Calculated properties

At the HISS level, the (11-20) surface of InGaNAs [R3m] (7.4 Å film) shows an ionisation energy of 5.43 eV. According to LDA, a two-dimensional crystal of C₃NH₅Br [P-1, triclinic] (2 layers) has an ionisation energy of 6.76 eV. According to r²SCAN+rVV10, the (101) Rb₂TeBr₄I₂ surface [I4/m, tetragonal] (19.1 Å film) has an ionisation energy of 6.02 eV. According to HISS, the (010) MgMnBi₂S₄Br₂ surface [C2/m, monoclinic] (7.8 Å film) (remark: not the ground state) has an ionisation energy of 6.71 eV. According to vdW-DF2, the (10-10) Cs₂SnCl₆ surface [P-3m1, trigonal] (18.7 Å film) has an ionisation energy of 6.66 eV. At the HISS level, a (100)-oriented slab of SrInAlTe₄ (about 12 Å thick (on the ordered crystal's own axes), with Se for the outermost Te) shows an ionisation energy of 6.18 eV. At the HSE06 level, the (001) KCl₂ surface [C2/m, monoclinic] (8.8 Å film) shows an ionisation energy of 7.96 eV. According to r2SCAN, the (110) Sr₂PtH₆ surface [Cmce, orthorhombic] (7.7 Å film) has an ionisation energy of 4.05 eV. At the HSE06+D3 level, a two-dimensional crystal of SrCaI₄ [P2/m, monoclinic] (1 layer) shows an ionisation energy of 7.51 eV. According to PBEsol, the (010) Na₂HOBr surface [P2₁/m, monoclinic] (5.6 Å film) has an ionisation energy of 4.98 eV. According to HSE06, the (010) Cd₄ZnS₄Se surface [Imm2, orthorhombic] (6.1 Å film) has an ionisation energy of 6.18 eV. According to HSE06, the (100) CuSn₂GaO₄ surface [C2/m, monoclinic] (11.3 Å film) has an ionisation energy of 5.06 eV. According to HSE06, the (110) Cd₂ZnSSe₂ surface [Cmc2₁, orthorhombic] (12.4 Å film) has an ionisation energy of 6.12 eV. At the r²SCAN+D3(BJ)-ATM level, the (11-20) CdS surface [R3m, rhombohedral] (6.2 Å film) shows an ionisation energy of 6.21 eV. In the lab, CdS (phase not stated) shows an ionisation energy of 7.26 eV (photothreshold). At the PBEsol level, a two-dimensional crystal of In₂Ga₄Te₅Se (remark: doubtful) shows an ionisation energy of 5.08 eV. At the PBEsol level, the (10-11) surface of BaMg2P2O8 [P-3] (8.0 Å film) shows an ionisation energy of 6.25 eV. At the SG4 level, the (100) Cd₄ZnS₅ surface [Imm2, orthorhombic] (6.1 Å film) shows an ionisation energy of 5.76 eV. According to HISS, the (010) Rb₃Li₂I₅ surface [Immm, orthorhombic] (6.1 Å film) has an ionisation energy of 6.46 eV. At the PBEsol level, the (11-20) surface of Ba4N2HBr [R-3m] (4.0 Å film) shows an ionisation energy of 2.27 eV. At the HSE06 level, the (110) In₂V₂O₇ surface [C2/m, monoclinic] (10.3 Å film) shows an ionisation energy of 5.97 eV. According to BEEF-vdW, the (010) surface of Pb5CdS6 [C2/m] (18.5 Å film) has an ionisation energy of 4.72 eV. At the mTASK level, neutral antisite Hf on the Sn sublattice (Hf_Sn) in a sheet of HfSnPtSe₆ (36-atom cell) shows an ionisation energy of 6.03 eV. At the HSE12s level, a (001)-oriented slab of CaTiF₆ (about 8 Å thick, with H for the outermost F) shows an ionisation energy of 8.07 eV. According to HSE06, the (11-20) AgCl surface [R3m, rhombohedral] (6.3 Å film) has an ionisation energy of 7.45 eV. In experiments on AgCl (Fm-3m), the ionisation energy is 6 eV (photoemission threshold). At the r2SCAN level, the (110) surface of AuO [I41/a] (7.2 Å film) shows an ionisation energy of 6.21 eV. At the HISS level, a sheet of ZnMoO4 [C2/c] (2 layers) shows an ionisation energy of 9.51 eV. At the HLE16 level, the (010) surface of Cu2O3 [Fdd2] (5.9 Å film) shows an ionisation energy of 8.59 eV. At the HSE06 level, the (001) Gd₂SCl₄ surface [C2/c, monoclinic] (3.4 Å film) shows an ionisation energy of 6.43 eV. According to LDA, the (10-11) ilmenite-type CaSnO₃ surface (18.2 Å film) has an ionisation energy of 5.36 eV. Experimentally, CaSnO3 (Pnma) has an ionisation energy of 8.207 eV (film, 17 nm, in situ UPS). According to r2SCAN, the (11-20) Zn₅S₂SeTe₂ surface [R3m, rhombohedral] (6.0 Å film) has an ionisation energy of 5.86 eV. According to HSE06, a (100)-oriented slab of HgTlCl (about 9 Å thick (on the ordered crystal's own axes), with F for the outermost Cl) has an ionisation energy of 4.78 eV. At the HSEsol level, the (110) HgPb₂Br₄ surface [C2/m, monoclinic] (12.7 Å film) shows an ionisation energy of 6.33 eV.